| Crystal | Symmetry | Case | Functional | Cell volume per atom [Å3/atom] | experiment |
|---|---|---|---|---|---|
| tetragonal InBAl2N4 | P-42m | - | DFT (LDA) | 10 | - |
| rhombohedral VNbCB | R3m | uniaxial strain ε = +2% along [0001] | PW91 | 11 | - |
| Hf2VCN2 | P3m1 | - | PET-OMAD-S (machine-learned potential) | 11 | - |
| tetragonal Fe2Ni | I4/mmm | - | DFT (r2SCAN) | 11 | - |
| monoclinic ordered Cd0.5Hg0.25Zn0.25Se | Cm | (001) in-plane biaxial strain of +2% | DFT-PBE | 29 | - |
| MnFeCo3Ni3 | P-4m2 | -3% biaxial strain in the (001) plane | SevenNet-l3i5 (machine-learned potential) | 11 | - |
| cubic IrTe2 | Pa-3 | - | DFT-PBEsol | 22 | IrTe2 (C2): volume = 23.77 Å³/atom (100 K, diffraction) |
| WSnS4 | P-6m2 | - | vdW-DF-cx | 20 | - |
| CrSeO6 | P4mm | - | DFT-PBEsol | 14 | - |
| rock-salt ZrC | Fm-3m | - | MS2 | 13 | volume = 12.98 Å³/atom (298 K, diffraction) |
| NiCu3 | Cmmm | -2.4% biaxial strain in the (100) plane | PET-OMat-S (machine-learned potential) | 11 | - |
| Li2Cl3 | R-3c | - | MACE-MPA-0 (machine-learned potential) | 20 | - |
| cubic NaWO3 | - | - | DFT (r2SCAN) | 12 | volume = 11.41 Å³/atom (diffraction) |
| rhombohedral ordered MgSe0.5Te0.5 | R3m | - | SevenNet-l3i5 (machine-learned potential) | 31 | - |
| matlockite-type BiOI | - | (001) in-plane biaxial strain of +0.8% | PBE+D3(BJ) | 24 | unstrained BiOI (P4/nmm): volume = 24.16 Å³/atom (diffraction) |
| hexagonal Ca5As3H | P6_3/mcm | (0001) in-plane biaxial strain of -1% | DFT-PBE | 23 | - |
| rhombohedral Ti3Ni4 | R-3 | - | EAM (force field) | 14 | volume = 13.03 Å³/atom (293 K, diffraction) |
| orthorhombic Cr2B2C | Cmcm | - | DFT-PBE | 8 | - |
| monoclinic ordered ZnGe0.5Si0.5N2 | P2_1 | - | MACE-MPA-0 (machine-learned potential) | 11 | - |
| MgZnSe2 | P63mc | +1.2% biaxial strain in the (0001) plane | PET-OMat-S+D3(BJ) (machine-learned potential) | 25 | - |
| FeSi | P6/mmm | - | PET-OMat-S (machine-learned potential) | 13 | - |
| orthorhombic HfPdSi2 | Pmc2_1 | - | DFT-PBEsol | 16 | - |
| Na2Fe3P2Cl2 | C2/c | - | DFT-PBEsol | 17 | - |
| monoclinic ordered GeS0.5Te0.5 | Cm | (100) in-plane biaxial strain of -3% | MACE-MPA-0 (machine-learned potential) | 25 | - |